Computed values

Crystal, Symmetry, System, lab value, Theory, Result
CoSe, R3m, "P substituting for Se, 1 in 15", -, r²SCAN, unit-cell edge length a 9.856 angstrom; cell parameter along the c axis 3.229 angstrom; average bond length at the dopant site (5 nearest neighbors) 2.228 angstrom; atomic volume change ΔΩ/Ω_0 -0.977 %
intermetallic Be2Hf, "Cmmm, orthorhombic", -, Be2Hf (P6/mmm): density 8.322 g/cm³ (X-ray density), r²SCAN, unit-cell edge length a 3.776 angstrom; unit-cell edge length b 6.540 angstrom; cell parameter along the c axis 3.173 angstrom; D_calc 8.330 g/cm³; average nearest-neighbor distance 2.351 angstrom; mean nearest-neighbour (NN) distance of hafnium for a coordination number of 12 2.696 angstrom
mcbirneyite (Cu3V2O8), -, "Sb-on-vanadium substitution (Sb_V), 1/4 substitution", -, r²SCAN, unit-cell edge length a 5.158 angstrom; unit-cell edge length b 5.483 angstrom; cell parameter along the c axis 6.505 angstrom; average bond length at the dopant site (4 nearest neighbors) 1.890 angstrom; atomic volume change ΔΩ/Ω_0 2.546 %
Ni2Al5, C2/c, -, -, PBEsol, unit-cell edge length a 12.69 angstrom; unit-cell edge length b 4.723 angstrom; cell parameter along the c axis 6.765 angstrom; D_calc 4.227 g/cm³; average nearest-neighbor distance 2.386 angstrom; cell angle beta (conventional cell) 102.2 °
hcp Y, P63/mmc, -, "a = 3.648, c = 5.732 Å (α-Y, Mg type), density 4.47 g/cm³ (hcp, 298 K)", PBEsol, unit-cell edge length a 3.598 angstrom; cell parameter along the c axis 5.594 angstrom; D_calc 4.707 g/cm³; average nearest-neighbor distance 3.484 angstrom; mean nearest-neighbour (NN) distance of yttrium for a coordination number of 12 3.541 angstrom
In7GaTe3Se5, "P3m1, trigonal", "P-on-Se substitution (P_Se) (site 2 of 5), 1/15 substitution", -, r²SCAN+D3(BJ), unit-cell edge length a 4.111 angstrom; cell parameter along the c axis 33.97 angstrom; average bond length at the dopant site (3 nearest neighbors) 2.522 angstrom; atomic volume change ΔΩ/Ω_0 -0.778 %
intermetallic Ti3Cu, "P4/mmm, tetragonal", -, "a = 4.158, c = 3.594 Å (tetragonal)", r²SCAN, unit-cell edge length a 2.887 angstrom; cell parameter along the c axis 7.527 angstrom; D_calc 5.482 g/cm³; average nearest-neighbor distance 2.735 angstrom; mean nearest-neighbour (NN) distance of copper for a coordination number of 12 2.757 angstrom
intermetallic Mg5Ag4Cu, "P4/mmm, tetragonal", "Ni-on-Ag substitution (Ni_Ag) (8-fold site), 1/16 substitution", -, r²SCAN, unit-cell edge length a 3.241 angstrom; cell parameter along the c axis 16.41 angstrom; average bond length at the dopant site (8 nearest neighbors) 2.728 angstrom; atomic volume change ΔΩ/Ω_0 -1.276 %
intermetallic SrGa2Al, "Pnma, orthorhombic", "Si-on-Al substitution (Si_Al), 1/8 substitution", -, r²SCAN, unit-cell edge length a 7.572 angstrom; unit-cell edge length b 4.188 angstrom; cell parameter along the c axis 11.44 angstrom; average bond length at the dopant site (5 nearest neighbors) 2.630 angstrom; atomic volume change ΔΩ/Ω_0 -0.608 %
calcium silicide CaSi3, "I4/mmm, tetragonal", -, -, r²SCAN, unit-cell edge length a 7.219 angstrom; cell parameter along the c axis 11.38 angstrom
tantalum molybdenum nitride Ta2MoN3, "Pmc21, orthorhombic", -, -, r²SCAN, unit-cell edge length a 2.892 angstrom; unit-cell edge length b 8.934 angstrom; cell parameter along the c axis 5.200 angstrom
intermetallic Ti3MoRu2, "P4/mmm, tetragonal", "Au-on-Ru substitution (Au_Ru), 1/8 substitution", -, r²SCAN, unit-cell edge length a 3.098 angstrom; cell parameter along the c axis 9.390 angstrom; average bond length at the dopant site (8 nearest neighbors) 2.745 angstrom; atomic volume change ΔΩ/Ω_0 1.245 %
La2CoMnO6, R-3, -, -, r²SCAN, unit-cell edge length a 5.520 angstrom; cell parameter along the c axis 13.19 angstrom; D_calc 6.980 g/cm³; average nearest-neighbor distance 2.024 angstrom; separation of the closest pair of atoms 1.905 angstrom
ScAlN2, C2/m, -, -, r²SCAN, unit-cell edge length a 13.31 angstrom; unit-cell edge length b 3.032 angstrom; cell parameter along the c axis 10.08 angstrom
Si2N2O, "Cmc21, orthorhombic", "Pd-on-Si substitution (Pd_Si), 1/24 substitution", -, HSE06, unit-cell edge length a 8.943 angstrom; unit-cell edge length b 5.503 angstrom; cell parameter along the c axis 4.867 angstrom; average bond length at the dopant site (4 nearest neighbors) 1.949 angstrom; atomic volume change ΔΩ/Ω_0 0.674 %
tantalum molybdenum rhenium selenide TaMo2ReSe8, "Pmm2, orthorhombic", "In-on-Mo substitution (In_Mo) (site 2 of 2), 1/4 substitution", -, r²SCAN+rVV10, unit-cell edge length a 3.384 angstrom; unit-cell edge length b 12.85 angstrom; cell parameter along the c axis 5.951 angstrom; average bond length at the dopant site (6 nearest neighbors) 2.677 angstrom; atomic volume change ΔΩ/Ω_0 4.566 %
alpha-SnO, "P4/nmm, tetragonal", "Sb-on-Sn substitution (Sb_Sn), 25% Sb substitution", -, r²SCAN+D3(BJ), unit-cell edge length a 3.758 angstrom; cell parameter along the c axis 4.586 angstrom; average bond length at the dopant site (4 nearest neighbors) 2.167 angstrom; atomic volume change ΔΩ/Ω_0 -5.959 %
In5P4Sb, -, "slab model of the (010) surface, approx. thickness: 11 Å, orientation: {110} (parent cubic basis)", -, PBEsol, unit-cell edge length a 4.244 angstrom; unit-cell edge length b 5.994 angstrom; average nearest-neighbor distance 2.561 angstrom; thickness t measured between outermost atomic centres 9.031 angstrom
intermetallic Cu4Zn3, "R-3, rhombohedral", "Al-on-Zn substitution (Al_Zn), 1/12 substitution", -, r²SCAN, unit-cell edge length a 10.90 angstrom; cell parameter along the c axis 5.026 angstrom; average bond length at the dopant site (8 nearest neighbors) 2.531 angstrom; atomic volume change ΔΩ/Ω_0 0.232 %
3R β-CuCNS, -, -, "a = 3.857, c = 16.449 Å (3-layer polytype, powder X-ray diffraction)", r²SCAN, unit-cell edge length a 3.786 angstrom; cell parameter along the c axis 16.38 angstrom
yttrium iron antimonide Y6FeSb2, "P-62m, hexagonal", -, "a = 8.158, c = 4.193 Å (diffraction)", PBEsol, unit-cell edge length a 8.117 angstrom; cell parameter along the c axis 4.084 angstrom
platinum boride Pt2B, "P63/mmc, hexagonal", "Li-on-Pt substitution (Li_Pt), 6.25% Li substitution", -, r²SCAN, unit-cell edge length a 2.935 angstrom; cell parameter along the c axis 10.27 angstrom; average bond length at the dopant site (3 nearest neighbors) 2.448 angstrom; atomic volume change ΔΩ/Ω_0 -0.092 %
TiMo3, Cmmm, -, -, r²SCAN, unit-cell edge length a 3.159 angstrom; unit-cell edge length b 4.504 angstrom; cell parameter along the c axis 8.842 angstrom
SrPtZn, Pnma, "Cd substituting for Zn, 12.5% Cd", -, r²SCAN, unit-cell edge length a 7.445 angstrom; unit-cell edge length b 4.533 angstrom; cell parameter along the c axis 7.849 angstrom; average bond length at the dopant site (4 nearest neighbors) 2.810 angstrom; atomic volume change ΔΩ/Ω_0 1.502 %
intermetallic ZrNi2Al5, "C2/m, monoclinic", -, -, r²SCAN, unit-cell edge length a 5.649 angstrom; unit-cell edge length b 5.648 angstrom; cell parameter along the c axis 7.768 angstrom
L12 NbRh3, -, "Sn-on-Nb substitution (Sn_Nb), 25% Sn substitution", -, r²SCAN, unit-cell edge length a 3.880 angstrom; average bond length at the dopant site (12 nearest neighbors) 2.777 angstrom; atomic volume change ΔΩ/Ω_0 1.102 %
SnSb4Se7, "P-3m1, trigonal", "Ge-on-Sn substitution (Ge_Sn), 1/4 substitution", -, r²SCAN+rVV10, unit-cell edge length a 4.052 angstrom; cell parameter along the c axis 22.73 angstrom; average bond length at the dopant site (6 nearest neighbors) 2.885 angstrom; atomic volume change ΔΩ/Ω_0 -0.308 %
Be2Zn3S3Se2, R3m, -, -, r²SCAN, unit-cell edge length a 3.747 angstrom; cell parameter along the c axis 46.12 angstrom
La3BiO7, Cmcm, "Ba substituting for La (7-fold site), 1 in 12", -, HSE06, unit-cell edge length a 7.820 angstrom; unit-cell edge length b 11.29 angstrom; cell parameter along the c axis 7.996 angstrom; average bond length at the dopant site (7 nearest neighbors) 2.637 angstrom; atomic volume change ΔΩ/Ω_0 1.338 %
defect chalcopyrite HgGa2S4, -, -, "a = 5.507, c = 10.23 Å (tetragonal)", r²SCAN, unit-cell edge length a 5.588 angstrom; cell parameter along the c axis 10.26 angstrom
HfZr3Al2C2, P3m1, "N substituting for C (next to 6 Zr), 1 in 8", -, r²SCAN, unit-cell edge length a 3.298 angstrom; cell parameter along the c axis 14.49 angstrom; average bond length at the dopant site (6 nearest neighbors) 2.276 angstrom; atomic volume change ΔΩ/Ω_0 -0.712 %
Pd3In, Pmmn, -, -, r²SCAN, unit-cell edge length a 4.611 angstrom; unit-cell edge length b 5.812 angstrom; cell parameter along the c axis 4.774 angstrom